Computed values

According to GGA-PBE, monoclinic Li<sub>3</sub>V<sub>3</sub>NbO<sub>8</sub> (space group C2/m) (-1.5% (001) biaxial strain) has a calculated band gap of 0.00 eV.

At the GGA-PBE level, orthorhombic Nb<sub>2</sub>TiVO<sub>8</sub> (space group Pmmm) shows a calculated band gap of 0.00 eV.

According to rVV10, Ni3Pd (space group Pmmn) (no spin) has a calculated band gap of 0.00 eV.

At the r²SCAN level, cubic NaBiHfTiO<sub>6</sub> (space group F-43m) shows a calculated band gap of 1.72 eV.

At the LDA+SOC level, cubic Laves phase HfW<sub>2</sub> (ε_[111] = +3%, uniaxial) shows a calculated band gap of 0.00 eV.

At the GGA-PBE level, orthorhombic ZrPb<sub>2</sub>O<sub>6</sub> (space group C222) shows a calculated band gap of 1.51 eV.

At the GLLB-SC level, monoclinic ordered Ga<sub>1.5</sub>Al<sub>0.5</sub>O<sub>3</sub> (space group Cm) shows a calculated band gap of 4.86 eV. In the lab, Ga1.5Al0.5O3 (alloy, monoclinic beta, C2/m) shows a band gap of 5.15 eV (film, XPS energy loss onset).

At the GGA-PBEsol level, NbMoAl10 (space group R-3) (-1% uniaxial strain along [0001]) shows a calculated band gap of 0.00 eV.

According to PBE0+D3(BJ), cubic ordered Sc<sub>0.5</sub>In<sub>0.5</sub>N (space group Fd-3m) has a calculated band gap of 3.57 eV.

According to HSE06, wurtzite InN has a calculated band gap of 0.68 eV. As measured, it has a band gap of 0.72 eV.

According to GGA-PBE, rock-salt ErS ([001] axis strained by +2.4%, remaining dimensions unchanged) (remark: not the ground state) has a calculated band gap of 0.00 eV.

At the GW (G0W0@PBE) level, HfSSe (space group P3m1) shows a calculated band gap of 1.32 eV.

At the HSE06@PBE level, monoclinic ZnN<sub>4</sub>H<sub>8</sub>Br<sub>2</sub> (space group C2/m) (+2% (001) biaxial strain) shows a calculated band gap of 5.57 eV.

According to LDA, cubic Ti<sub>4</sub>Co<sub>3</sub>Ni<sub>5</sub>Sn<sub>4</sub> (space group P-43m) has a calculated band gap of 0.00 eV.

At the GGA-PBEsol level, trigonal In<sub>3</sub>As<sub>2</sub>Sb (space group P3m1) (ε_[11-20] = -0.75%, uniaxial) shows a calculated band gap of 0.00 eV.

According to LDA, orthorhombic HfZr<sub>2</sub>TiN<sub>4</sub> (space group Imma) (Imma configuration, 46% heteroatomic pairs) has a calculated band gap of 0.00 eV.

According to LAK, tetragonal ordered Mo<sub>0.5</sub>W<sub>0.5</sub>O<sub>3</sub> (space group P4mm) (+2.25% (001) biaxial strain) has a calculated band gap of 0.53 eV.

According to WC, Hf2TiC3 (space group P2/m) (-3.6% biaxial strain in the (001) plane) has a calculated band gap of 0.00 eV.

According to r²SCAN, trigonal Si<sub>6</sub>GeC<sub>5</sub> (space group P31m) (ε_[11-20] = +3%, uniaxial) has a calculated band gap of 1.47 eV.

At the r2SCAN+rVV10 level, an ultrathin sheet of ordered CrI<sub>0.5</sub>Br<sub>2.5</sub> (in-plane ε<sub>xx</sub> = ε<sub>yy</sub> = +2%) shows a calculated band gap of 2.04 eV.

At the HSE06@PBE level, hexagonal In<sub>2</sub>GaAlO<sub>6</sub> (space group P-6m2) (under 4 GPa pressure) shows a calculated band gap of 3.88 eV.

According to HSE06@PBE, trigonal InGa<sub>5</sub>N<sub>6</sub> (space group P3m1) has a calculated band gap of 1.93 eV.

At the GGA-PBE level, a sheet of HfZrO4 shows a calculated band gap of 4.55 eV.

At the GGA-PBE level, an ultrathin sheet of GaTe shows a calculated band gap of 1.47 eV.

At the GW (G0W0@PBE) level, ZnO (space group F-43m) shows a calculated band gap of 1.69 eV. As measured, ZnO (F-43m) has a band gap of 3.27 eV (zinc blende).

According to WC, triclinic Zn<sub>4</sub>Si<sub>3</sub>GeN<sub>8</sub> (space group P1) has a calculated band gap of 3.08 eV.

At the HSE06@PBE level, trigonal Na<sub>2</sub>AgI<sub>3</sub> (space group P-3m1) (+1.6% (0001) biaxial strain) shows a calculated band gap of 3.57 eV.

At the HSE03 level, a sheet of MoSe2 shows a calculated band gap of 1.90 eV.

At the HSE06 level, cubic FeTe (space group Fm-3m) (remark: not the ground state) shows a calculated band gap of 0.00 eV.

At the GW (G0W0@PBE) level, cubic CsPbBr<sub>3</sub> ([110] axis strained by +3%, remaining dimensions unchanged) shows a calculated band gap of 2.43 eV.

At the RPBE level, trigonal Al<sub>3</sub>PAs<sub>2</sub> (space group P3m1) shows a calculated band gap of 1.54 eV.

According to PBE0, cubic RbMnH<sub>3</sub> (space group Pm-3m) has a calculated band gap of 3.99 eV.